G0W0+BSE run on HfSn2PtS8 (P3m1) finished: median optical transition energy = 4.760 eV
WC run on ordered Ge1.5Si1.5C (Pmm2, #25), -1.2% [001] uniaxial strain finished: mean density of states in a window of roughly ±0.2 eV centred on E_F = 0.038 states/eV per atom
SCAN+rVV10 run on Co5AgAl6 (Cmmm, #65) finished: mean density of states in a window of roughly ±0.4 eV centred on E_F = 0.335 states/eV per atom, spin polarisation near the Fermi level = 21.98 %, maximum atom-resolved spin moment = 0.960 Bohr magnetons
r2SCAN run on ordered TiS0.5Se0.5Te (R3m, #160) (remark: doubtful: it includes the strain energy of another functional's geometry) finished: formation energy = -1.01 eV/atom
SevenNet-l3i5 (machine-learned potential) run on Co4PdCu (P-6), +0.8% uniaxial strain along [11-20] finished: average volume per atom = 11.9 Å³/atom
MEAM (force field) run on fcc Ir (Fm-3m, #225), -3% biaxial strain parallel to (110) finished: energy difference ΔE with respect to the unstrained lattice = 66.12 meV/atom, mean in-plane stress σ_∥ (positive = tensile) = -25.40 GPa
r2SCAN run on ZnGaAlS4 (I-4, #82), pressurized to 1 GPa finished: reciprocal of the direction-averaged inverse hole effective mass = 0.549 m_0
HSE06 run on ordered Al0.25In0.5Ga0.25P0.75Sb0.25 (Pm, #6), -0.8% biaxial strain parallel to (001) finished: calculated smallest direct gap = 1.099 eV, energy difference ΔE with respect to the unstrained lattice = 1.543 meV/atom, mean in-plane stress σ_∥ (positive = tensile) = -1.245 GPa
r2SCAN run on Cr4ZnGa (P4/nmm, #129) (remark: not the ground state; doubtful: the cells may be in different spin or electronic states, so their differences needn't come from the stated change) finished: calculated density = 7.378 g/cm³, average nearest-neighbor distance = 2.497 angstrom, unit cell dimension a = 3.001 angstrom, length of lattice vector c = 17.14 angstrom, mean distance d_avg of the 14 nearest atoms from the Zn site = 2.754 angstrom
r2SCANh run on ordered HgS0.5Se0.5 (P3m1, #156) finished: calculated bandgap energy = 0.20 eV
r2SCAN run on KCu3S2 (R-3m, #166) finished: average volume per atom = 18.1 Å³/atom [experimental value: KCu3S2 (C2/m): volume = 18.23 Å³/atom (diffraction)]
PBEsol+DMFT run on bcc Fe (Im-3m), -2.4% uniaxial strain along [111] finished: largest paramagnetic-state d-shell local moment at long times = 1.605 Bohr magnetons, largest instantaneous d-electron local moment = 2.255 Bohr magnetons
HSE06 run on Sn4PbSe5 (I4/m, #87), +1.2% [100] uniaxial strain finished: calculated bandgap energy = 0.00 eV
B1WC run on ordered In0.8Ga0.2P0.4As0.6 (Cm, #8) finished: calculated smallest direct gap = 0.713 eV
r2SCAN run on W2Si (P-31m, #162), -2% biaxial strain parallel to (0001) finished: average volume per atom = 17.5 Å³/atom
MACE-MPA-0 (machine-learned potential) run on Ti6CoPt (I4/mmm, #139), +1% biaxial strain parallel to (001) finished: average volume per atom = 15.9 Å³/atom